Compound & Space group & Theory & Remark & Result & experiment \\
\hline
ordered Mg$_{0.75}$Zn$_{0.25}$O & No. 166 & MACE-MPA-0 (machine-learned potential) & - & G$_H$ 90.61 GPa; E$_{Hill}$ 227.2 GPa; relative energy E$_{rel}$ (reference: P3m1 structure) -26.96 meV/atom; Poisson's ratio (Voigt–Reuss–Hill average) 0.254; longitudinal wave velocity of the polycrystalline aggregate 7.995 km s⁻¹; transverse elastic wave velocity in the polycrystal 4.593 km s⁻¹ & - \\
VFeSb & F-43m & DFT (r2SCAN) & - & G$_H$ 68.65 GPa; E$_{Hill}$ 182.1 GPa; C$_{11}$ 312.7 GPa; C$_{12}$ 105.8 GPa; C$_{44}$ 51.87 GPa & - \\
alpha-quartz GeO2 & P3121 & PBE+D3(BJ) & - & G$_H$ 27.46 GPa; E$_{Hill}$ 68.16 GPa; C$_{11}$ 66.53 GPa; C$_{12}$ 24.08 GPa; C$_{13}$ 28.02 GPa & C11 64 GPa (single crystal, Brillouin scattering), C12 22 GPa (single crystal, Brillouin scattering), C13 32 GPa (single crystal, Brillouin scattering); GeO2 (amorphous): shear modulus 18 GPa; GeO2 (amorphous, vitreous): Young's modulus 43.3 GPa (298 K) \\
GeZrO$_4$ & No. 7 & MACE-MPA-0 (machine-learned potential) & - & G$_H$ 71.71 GPa; E$_{Hill}$ 188.2 GPa; Poisson's ratio (Voigt–Reuss–Hill average) 0.312; longitudinal wave velocity of the polycrystalline aggregate 6.779 km s⁻¹; transverse elastic wave velocity in the polycrystal 3.544 km s⁻¹; Θ$_D$ (elastic) 530.0 K & - \\
ordered CdS$_{0.5}$Te$_{0.5}$ & No. 115 & PET-OMat-S (machine-learned potential) & - & G$_H$ 14.95 GPa; E$_{Hill}$ 40.18 GPa; C$_{11}$ 69.34 GPa; C$_{12}$ 23.93 GPa; C$_{13}$ 36.12 GPa; C$_{33}$ 54.57 GPa & - \\
ScSbO$_3$ & No. 160 & MACE-MPA-0 (machine-learned potential) & - & G$_H$ 36.46 GPa; E$_{Hill}$ 95.53 GPa; highest Γ-point phonon frequency of the simulation cell 671.8 cm⁻¹; Poisson's ratio (Voigt–Reuss–Hill average) 0.310; longitudinal wave velocity of the polycrystalline aggregate 5.351 km s⁻¹; transverse elastic wave velocity in the polycrystal 2.807 km s⁻¹ & - \\
ordered AlSe$_{0.5}$S$_{0.5}$ & No. 164 & CHGNet 0.3.0+D3(BJ) (machine-learned potential) & - & G$_H$ 16.79 GPa; E$_{Hill}$ 45.66 GPa; C$_{11}$ 92.73 GPa; C$_{12}$ 54.00 GPa; C$_{13}$ 28.33 GPa; C$_{33}$ 86.51 GPa & - \\
Ba$_2$ZrSnO$_6$ & No. 123 & rigid-ion Morse (force field) & - & G$_H$ 99.10 GPa; E$_{Hill}$ 248.2 GPa; C$_{11}$ 324.9 GPa; C$_{12}$ 88.80 GPa; C$_{13}$ 90.37 GPa; C$_{33}$ 315.0 GPa & - \\
CeB$_6$ & No. 221 & DFT (r2SCAN) & - & G$_H$ 130.4 GPa; E$_{Hill}$ 314.2 GPa; C$_{11}$ 504.1 GPa; C$_{12}$ 13.94 GPa; C$_{44}$ 83.08 GPa; maximum site-projected spin moment 0.748 μB & C11 473 GPa (single crystal, 200 K, ultrasonic), C12 19 GPa (CsCl-type), C44 81 GPa (CsCl-type), ordered moment 0.7 μB (CaB6 type, for Ce, 1.3 K) \\
MgHg2O3 & Cmc21 & MACE-MPA-0 (machine-learned potential) & - & G$_H$ 21.07 GPa; E$_{Hill}$ 58.70 GPa; Poisson's ratio (Voigt–Reuss–Hill average) 0.393; longitudinal wave velocity of the polycrystalline aggregate 3.833 km s⁻¹; transverse elastic wave velocity in the polycrystal 1.610 km s⁻¹; Θ$_D$ (elastic) 214.6 K & - \\
InScN2 & P3m1 & PET-OMat-S (machine-learned potential) & - & G$_H$ 50.07 GPa; E$_{Hill}$ 132.9 GPa; C$_{11}$ 211.3 GPa; C$_{12}$ 105.4 GPa; C$_{13}$ 90.92 GPa; C$_{33}$ 166.7 GPa & - \\
Hf4N4SO & Cm & SevenNet-0+D3(BJ) (machine-learned potential) & - & G$_H$ 15.85 GPa; E$_{Hill}$ 38.76 GPa; Poisson's ratio (Voigt–Reuss–Hill average) 0.223; longitudinal wave velocity of the polycrystalline aggregate 2.550 km s⁻¹; transverse elastic wave velocity in the polycrystal 1.522 km s⁻¹; Θ$_D$ (elastic) 185.2 K & - \\
ThAsTe & No. 129 & PET-OMat-S (machine-learned potential) & - & G$_H$ 37.00 GPa; E$_{Hill}$ 94.63 GPa; C$_{11}$ 120.0 GPa; C$_{12}$ 44.84 GPa; C$_{13}$ 50.10 GPa; C$_{33}$ 111.5 GPa & - \\
ordered Mg$_{0.5}$Zn$_{0.5}$O & No. 31 & MACE-MPA-0 (machine-learned potential) & - & G$_H$ 43.49 GPa; E$_{Hill}$ 117.0 GPa & - \\
ordered Sc$_{0.25}$In$_{0.25}$Al$_{0.5}$N & No. 82 & DFT (PBEsol) & - & G$_H$ 70.67 GPa; E$_{Hill}$ 186.1 GPa; C$_{11}$ 232.2 GPa; C$_{12}$ 140.2 GPa; C$_{13}$ 143.9 GPa & - \\
NiSiN$_2$ & No. 156 & MACE-MPA-0 (machine-learned potential) & - & G$_H$ 53.07 GPa; E$_{Hill}$ 142.2 GPa; highest Γ-point phonon frequency of the simulation cell 655.2 cm⁻¹; Poisson's ratio (Voigt–Reuss–Hill average) 0.339; longitudinal wave velocity of the polycrystalline aggregate 6.779 km s⁻¹; transverse elastic wave velocity in the polycrystal 3.343 km s⁻¹ & - \\
InGaAlP$_3$ & No. 44 & PET-OMAD-S (machine-learned potential) & - & G$_H$ 36.39 GPa; E$_{Hill}$ 93.89 GPa; Poisson's ratio (Voigt–Reuss–Hill average) 0.290; Vickers hardness H$_V$ from an empirical formula 5.495 GPa; longitudinal wave velocity of the polycrystalline aggregate 5.655 km s⁻¹; transverse elastic wave velocity in the polycrystal 3.075 km s⁻¹ & - \\
wurtzite InAs & P63mc & PET-OMat-S (machine-learned potential) & - & G$_H$ 24.87 GPa; E$_{Hill}$ 63.55 GPa; total energy per atom referenced to the zinc-blende (B3) structure 3.64 meV/atom; Poisson's ratio (Voigt–Reuss–Hill average) 0.277; Vickers hardness H$_V$ from an empirical formula 3.756 GPa; longitudinal wave velocity of the polycrystalline aggregate 3.902 km s⁻¹ & InAs (F-43m): Young's modulus 74 GPa, Poisson's ratio 0.282 (isotropic average of measured elastic constants), longitudinal speed of sound 4.2 km/s; InAs (sphalerite, F-43m): Knoop hardness 3.84 GPa (25 g load); InAs (zincblende, F-43m): shear modulus 31.4 GPa (isotropic polycrystal average) \\
Ca$_3$AsSb & No. 25 & LAK & - & G$_H$ 16.69 GPa; E$_{Hill}$ 42.45 GPa; Poisson's ratio (Voigt–Reuss–Hill average) 0.272; longitudinal wave velocity of the polycrystalline aggregate 4.336 km s⁻¹; transverse elastic wave velocity in the polycrystal 2.427 km s⁻¹ & - \\
InAl$_2$P$_3$ & No. 156 & PET-MAD-S 1.6 (machine-learned potential) & - & G$_H$ 39.58 GPa; E$_{Hill}$ 100.8 GPa; C$_{11}$ 134.2 GPa; C$_{12}$ 47.76 GPa; C$_{13}$ 38.85 GPa; C$_{33}$ 148.2 GPa & - \\
SrMnIn2 & I4/mmm & MACE-MPA-0 (machine-learned potential) & not the ground state & G$_H$ 17.01 GPa; E$_{Hill}$ 43.32 GPa; C$_{11}$ 69.66 GPa; C$_{12}$ 17.56 GPa; C$_{13}$ 26.08 GPa; C$_{33}$ 30.15 GPa & - \\
CrTeO6 & P4mm & PET-OMat-S (machine-learned potential) & - & G$_H$ 42.85 GPa; E$_{Hill}$ 115.0 GPa; C$_{11}$ 249.3 GPa; C$_{12}$ 129.7 GPa; C$_{13}$ 28.52 GPa; C$_{33}$ 239.1 GPa & - \\
ordered Ba$_{0.5}$Sr$_{0.5}$ZrO$_3$ & No. 25 & rigid-ion Morse (force field) & doubtful & G$_H$ 101.7 GPa; E$_{Hill}$ 256.9 GPa; Poisson's ratio (Voigt–Reuss–Hill average) 0.263; longitudinal wave velocity of the polycrystalline aggregate 7.429 km s⁻¹; transverse elastic wave velocity in the polycrystal 4.212 km s⁻¹; Θ$_D$ (elastic) 570.7 K & - \\
Ta$_2$W$_3$NbC$_6$ & No. 8 & PET-OMat-S (machine-learned potential) & - & G$_H$ 194.0 GPa; E$_{Hill}$ 484.8 GPa; Poisson's ratio (Voigt–Reuss–Hill average) 0.250; longitudinal wave velocity of the polycrystalline aggregate 6.566 km s⁻¹; transverse elastic wave velocity in the polycrystal 3.793 km s⁻¹; Θ$_D$ (elastic) 562.5 K & - \\